Task: estimate the PBEsol result for W3AlC2 (space group P63/mmc).
Answer: theoretical band gap 0.00 eV

Task: estimate the r2SCAN result for Ti3PtSi4 (space group Pm).
Answer: density of states within about 0.2 eV of the Fermi level 0.570 states/eV per atom

Q: What does SevenNet-0 (machine-learned potential) give for Zr2Ti2VN5 (space group R-3m) (-0.8% biaxial strain in the (0001) plane)?
A: The energy relative to the unstrained cell is 1.227 meV/atom and the mean in-plane stress, positive in tension is -2.326 GPa.

Task: estimate the PBE result for HgSiN2 (space group P3m1) (remark: doubtful).
Answer: density of states within about 0.2 eV of the Fermi level 0.088 states/eV per atom

Task: estimate the PET-OMAD-S (machine-learned potential) result for AgInGa2C2 (space group P-3m1) (at 3 GPa).
Answer: volume 15.2 Å³/atom

As measured, SiO2 (P42/mnm) has a formation enthalpy of -874.4 kJ/mol (stishovite, 298 K).
Task: estimate the r2SCAN result for rutile-type SiO2.
Answer: energy of formation -2.88 eV/atom

As measured, GaAlO3 (alloy, R-3c) has a band gap of 6.45 eV (film, XPS energy-loss onset).
Task: estimate the GLLB-SC result for GaAlO3 (space group Cm) (+4.5% strain along [100], no Poisson relaxation).
Answer: theoretical smallest direct gap 5.229 eV

Q: What does PBEsol give for CdSbInS4 (space group I-4)?
A: The mean electron mass is 0.59 m_e.

Q: What does PET-OMAD-S+D3(BJ) (machine-learned potential) give for In2GaAl3N6 (space group P3m1) (remark: without LO-TO splitting)?
A: The top optical phonon is 723 cm-1.

Task: estimate the r2SCAN result for Mg4HfSnO8 (space group P2/m).
Answer: mean electron mass 0.43 m_e

Task: estimate the PBEsol result for Hf2ZrGeSi2N8 (space group C2) (+2% axial strain in the [010] direction).
Answer: lattice constant a 9.287 Å, lattice constant b 7.556 Å, lattice constant c 6.571 Å, density 6.834 g/cm³, mean distance to the nearest neighbour 1.812 Å and shortest distance from Si to its first shell of neighbours 1.712 Å

Q: What does PBEsol give for ZrVSe4 (space group Pc) (-2.4% biaxial strain in the (001) plane)?
A: The theoretical band gap is 0.00 eV.